Computed values

## Co3F8·2H2O (space group P-1)
r2SCAN+U results
electron effective mass at 8° from the a axis: 11 m0
me* (21° from [11−1]): 35 m0

## PbIn2UCl8 (space group P2/m)
r2SCAN+rVV10 results
me* along [101]: 7.6 m0
effective mass of electrons along the crystallographic b axis: 29 m0

## Cs2RbZrOF5 (space group I4mm)
DFT (r2SCAN) results
electron effective mass in the ab plane: 0.54 m0
electron effective mass along the c axis: 0.45 m0

## C10H18Cl2O2 (space group P21)
r2SCAN+rVV10 results
conduction-band effective mass along a: 1.9 m0
effective mass of electrons along the crystallographic b axis: 3.4 m0

## Ca3SiH2 (space group Cmcm)
DFT (r2SCAN) results
electron effective mass along the c axis: 0.15 m0
conduction-band effective mass along a: 0.76 m0
effective mass of electrons along the crystallographic b axis: 0.77 m0

## MgMnF4 (space group C2/c)
r2SCAN+U results
me* at 2° from the (100) plane normal: 0.53 m0
electron mass 2° off the c-axis: 0.56 m0
effective mass of electrons along the crystallographic b axis: 0.60 m0

## Pb2B2S5 (space group P4_12_12)
DFT (r2SCAN) results
electron effective mass in the ab plane: 0.47 m0
electron effective mass along the c axis: 3.8 m0

## Mg3Mn3O4(BO3)2 (space group P1)
r2SCAN+U results
electron effective mass me* (7° off the b-axis): 4.0 m0
electron effective mass at 20° from the a axis: 5.6 m0
effective electron mass at 18° to the ab-plane normal: 17 m0

## C8H11ClCoN3O5P (space group C2/m)
r2SCAN+rVV10 results
effective mass of electrons along the crystallographic b axis: 7.7 m0

## Na4HgI4 (space group I4/m)
r2SCAN+rVV10 results
electron effective mass in the ab plane: 1.4 m0
electron effective mass along the c axis: 1.2 m0

## LiVP2Se6 (space group C2)
r2SCAN+rVV10 results
electron mass 11° off the c-axis: 1.4 m0
effective mass of electrons along the crystallographic b axis: 3.9 m0
me* at 11° from the (100) plane normal: 11 m0

## KAg2(SeO3)2 (space group P-1)
DFT (r2SCAN) results
effective electron mass at 10° to the ab-plane normal: 9.2 m0
electron effective mass m* along a direction tilted 19° from the reciprocal axis b*: 21 m0
electron effective mass at 10° from the a axis: 48 m0

## C11H12N4 (space group P-1)
r2SCAN+rVV10 results
electron effective mass m* along a direction tilted 12° from the reciprocal axis b*: 2.1 m0
electron effective mass at 8° from the a axis: 3.9 m0
electron effective mass perpendicular to the ab plane: 20 m0

## Fr2Pb3O6 (space group C2/m)
DFT (r2SCAN) results
electron mass 11° off the c-axis: 1.9 m0
electron effective mass perpendicular to that direction: 3.0 m0

## ZnTe (space group P6_422)
r2SCAN+rVV10 results
electron effective mass in the ab plane: 0.26 m0
electron effective mass along the c axis: 0.12 m0
measured: ZnTe (F-43m): electron mass 0.13 m_e; ZnTe (phase not stated): electron mass 0.124 m_e (1.5 K, polaron mass)

## K4La3UTe8 (space group R-3m)
r2SCAN+rVV10 results
electron effective mass in the ab plane: 0.57 m0
electron effective mass along the c axis: 0.79 m0